Simulation summary

GLLB-SC predicts that cubic ZnTe (shear strain of +2.25% between the [110] and [001] directions) has a calculated smallest direct gap of 1.763 eV. When unstrained ZnTe (F-43m) is measured, the band gap is 2.39 eV (2 K).
LDA predicts that MoIrCo6 (P4/mmm) has a net moment of 0.30 μB/atom.
TM predicts that VGa4 (Im-3m) has a net moment of 0.13 μB/atom.
HSE06 gives ordered Cs1.5Na1.5Sb (P3m1) a density of 3.330 g/cm³, a mean distance to the nearest neighbour of 3.434 Å, a lattice constant a of 5.582 Å, a lattice constant c of 13.14 Å and a mean distance from the Sb site to its first shell of neighbours of 3.520 Å.
r2SCAN predicts that Sc6WO12 (R-3) (-2.4% biaxial strain in the (0001) plane) (remark: doubtful: two programs disagree under PBEsol) has an energy relative to the unstrained cell of 15.09 meV/atom.
r2SCAN gives Nb2GaSn3 (Fdd2) an energy of formation of -0.08 eV/atom.
HSE06+D3 gives α-oxygen (O) (+2% axial strain in the [010] direction) a largest spin moment on one atom of 0.831 μB, an energy relative to the unstrained cell of -0.137 meV/atom and a uniaxial stress, positive in tension of 0.091 GPa.
PET-OMat-S (machine-learned potential) gives TiFe3Tl2 (P4/mmm) an energy of formation of 0.32 eV/atom.